Zn4Se3O (space group P-43m) by PBEsol → E_mix (ref. ZnSe and ZnO, both F-43m) 108.7 meV atom⁻¹
Cr2Si2TeS5, two-dimensional structure by LDA (remark: not the ground state; doubtful: it includes the strain energy of another functional's geometry) → formation enthalpy -0.56 eV/atom
Pb2MgMoO6 (space group I4/m, No. 87) by r2SCAN+rVV10 → electron effective mass m* 1.01 mₑ
LaIn3 (space group R-3m) by PBE → calculated energy band gap 0.00 eV [observed: LaIn3 (Pm-3m): band gap 0 eV (a metal, no gap)]
TiAu4 (space group I4/m, No. 87), vanadium atom occupying a Ti lattice site, 25% V doping by PBEsol → a 6.478 Å, length of lattice vector c 3.978 Å, ⟨d⟩ from the doped site to its 12 NNs 2.857 Å, relative change in volume per atom -0.185 %
TiW4 (space group C2/m), (110) surface, 8.4 Å film by r²SCAN (remark: doubtful: it includes the strain energy of another functional's geometry) → surface energy 3.59 J/m^2
Pt5NiGe3Si (space group Amm2, No. 38), Sb_Ge center (7-fold site), 1-in-9 replacement by r²SCAN → average DOS within approximately ±0.4 eV of the Fermi level 0.375 states/eV per atom
In3PAsSb (space group P3m1, No. 156), (11-20) facet, d_slab = 8.7 Å by PET-OMAD-S (machine-learned potential) → surface energy 0.47 J/m^2
Al2B4P3N3 (space group C2) by r²SCAN (remark: doubtful: the cell and its end members may not have kept one structure) → E_mix (ref. AlB2N3 and AlB2P3, both I-4m2) 472.1 meV atom⁻¹
MoO3, sheet by LDA → calculated widest DOS gap near the Fermi level EF 1.425 eV, calculated energy gap between occupied and unoccupied states 1.425 eV
CsAl3 (space group F222, No. 22), Pb_Al center (4-fold site), 1-in-18 replacement by r²SCAN → substitutional energy -0.03 eV
Sn4As3 (space group R-3m, No. 166), (10-11) facet, d_slab = 10.6 Å by PBE+D3(BJ) → workfunction 4.43 eV
In2BP2As (space group I-4m2, No. 119), (100) facet, d_slab = 3.8 Å by r²SCAN → ionization potential 4.47 eV
CaSiGe (space group P3m1, No. 156) by r²SCAN → average DOS within approximately ±0.4 eV of the Fermi level 0.111 states/eV per atom
Nb2AsP (space group Imm2, No. 44), (010) facet, d_slab = 5.1 Å by PBE+rVV10L → average DOS within approximately ±0.2 eV of the Fermi level 0.981 states/eV per atom
Hg3Zn2CdS3Se3 (space group P31m, No. 157) by LDA (remark: doubtful: it includes the strain energy of another functional's geometry) → formation enthalpy -0.46 eV/atom
α-TiO, (100) facet, d_slab = 7.9 Å by r²SCAN → average DOS within approximately ±0.2 eV of the Fermi level 0.647 states/eV per atom
In2PAs (space group P213, No. 198), (001) facet, d_slab = 7.4 Å by PBE (remark: doubtful: the cells may differ in a second way, such as a distortion that only some of them made, so their differences needn't come from the stated change) → ionization potential 5.26 eV
Sr2PbO4-type Cd2SnO4, (010) facet, d_slab = 14.9 Å by PBE → ionization potential 5.85 eV
CoAuSi2 (space group Pmn21, No. 31), (010) facet, d_slab = 11.0 Å by PW91 → surface energy 1.23 J/m^2
LiScTe4 (space group P21/c, No. 14), Sb_Te center (next to 1 Li, 2 Sc and 1 Te), 1-in-16 replacement by PBEsol (remark: doubtful: the moment doesn't fit the electron count, so bands are partly filled on this k-mesh) → total spin moment ms of the cell 0.552 Bohr magnetons, maximum spin magnetic moment on a single atom 0.095 Bohr magnetons
CdZnCl4 (space group C2/m, No. 12), two-dimensional structure, N = 2 layers by LDA → ionization potential 8.08 eV
SiGe (space group P-6m2) by LDA → calculated widest DOS gap near the Fermi level EF 0.321 eV, calculated energy gap between occupied and unoccupied states 0.321 eV [observed: Si0.5Ge0.5 (alloy, amorphous): optical gap 1.45 eV (film, hydrogenated a-Si,Ge:H, about 50 at.% Ge, glow discharge, Tauc plot)]
Ag3Cr3Se2STe3 (space group Cm, No. 8) by HSEsol → maximum spin magnetic moment on a single atom 3.222 Bohr magnetons
MoWMn2Co4P4 (space group Pm, No. 6) by SevenNet-l3i5 (machine-learned potential) → formation enthalpy -0.61 eV/atom
Sr2FeO3Cl (space group P4/nmm, No. 129), N_O center (next to 2 Fe), 16.7% N doping by PBE → average DOS within approximately ±0.4 eV of the Fermi level 0.265 states/eV per atom, spin polarization near EF -14.82 %, total spin moment ms of the cell 8.341 Bohr magnetons, maximum spin magnetic moment on a single atom 3.595 Bohr magnetons
TiSnSiO6 (space group P1) by PBEsol → mean atomic volume 14.7 Å3/atom
GeCr2SiSe6 (space group R3), sheet, 1 layer by LDA → magnetic moment 0.60 Bohr magnetons per atom
SiGeC2 (space group P-4m2, No. 115), N_C center (next to 4 Si), 1-in-16 replacement by PBEsol (remark: doubtful) → total spin moment ms of the cell 0.101 Bohr magnetons, maximum spin magnetic moment on a single atom 0.004 Bohr magnetons
Pb3C2Ge (space group P3m1, No. 156), (11-20) facet, d_slab = 5.9 Å by WC → conduction band minimum below the vacuum level 3.63 eV
Cu3Au-type VPt3, (111) facet, d_slab = 6.8 Å by PBEsol → average DOS within approximately ±0.2 eV of the Fermi level 1.349 states/eV per atom, spin polarization near EF 47.86 %, maximum spin magnetic moment on a single atom 1.427 Bohr magnetons
Zn2Cd3SSe2Te2 (space group Cm) by Stillinger-Weber (force field) → polycrystalline shear wave velocity 2.189 km s⁻¹, Debye temperature from elastic constants 242.0 K